DFT results

formula & symmetry & system & experimental value & theory & volume [Å³ per atom] \\
\hline
GeNb$_{2}$SiSb$_{2}$ & P-4m2, no. 115 & - & - & r²SCAN & 18.7 \\
A15 Nb$_{3}$In & - & 6 GPa & Nb3In (Pm-3n) at ambient pressure: volume 18.64 Å³/atom (diffraction) & r2SCAN+SOC & 18.1 \\
AuAlS2 & P42/m & - & - & DFT-LDA & 22.2 \\
ordered ZnSe$_{0.5}$Te$_{0.5}$ & R3m, no. 160 & - & - & DFT-LDA & 28.1 \\
CaFe2Si2 & I4/mmm & +2% uniaxial strain along [100] & - & GGA-PBEsol & 15.0 \\
GeSi2 & Imma & -0.5% uniaxial strain along [010] & - & GGA-PBEsol & 20.8 \\
Y$_{2}$IrSi & Amm2, no. 38 & [001] axis strained uniaxially by +1% & - & r²SCAN & 22.1 \\
Hf$_{2}$Au$_{3}$Li & P4mm, no. 99 & - & - & DFT-LDA & 17.0 \\
La$_{4}$Ag$_{3}$Zn & P4/mmm, no. 123 & 2 GPa & - & rev-vdW-DF2 & 25.9 \\
LiMgSc$_{2}$Pt$_{2}$ & P-1, no. 2 & - & - & HISS+SOC & 17.7 \\
Ba$_{2}$As & I4/mmm, no. 139 & - & volume 38.07 Å³/atom (diffraction) & GGA-PBEsol & 35.7 \\
SrS2 & Immm & - & - & DFT-LDA & 24.8 \\
NaCdSb & P6$_{3}$/mmc, no. 194 & - & - & rSCAN & 28.8 \\
RbNaCa2P2 & P4mm & - & - & optB88-vdW & 30.3 \\
Ca$_{3}$LaFe$_{4}$C$_{4}$ & I4mm, no. 107 & (100) plane strained biaxially by -1% & - & SevenNet-0 (machine-learned potential) & 16.3 \\
CaSn2Te3 & Immm & - & - & PET-OMat-S (machine-learned potential) & 33.2 \\
YPdAs & P6$_{3}$mc, no. 186 & - & - & r²SCAN & 19.9 \\
Ag$_{2}$HgSiS$_{4}$ & I-42m, no. 121 & - & - & HSE & 22.6 \\
Na2CdZn3AlGaS8 & P1 & - & - & GGA-PBEsol & 21.7 \\
Cu$_{3}$S$_{2}$ & R32, no. 155 & - & - & r2SCAN+SOC & 15.1 \\
Hf$_{3}$Ir$_{6}$Zn$_{2}$Ga & Immm, no. 71 & - & - & MACE-MPA-0 (machine-learned potential) & 15.7 \\
YGaSe$_{2}$ & R-3m, no. 166 & - & - & r²SCAN & 26.5 \\
trigonal HfN$_4$NbW$_2$ & P3m1, trigonal & - & - & r2SCAN+rVV10 & 10.5 \\
ZnPt$_{2}$Si$_{2}$ & C2/m, no. 12 & - & - & r²SCAN & 16.1 \\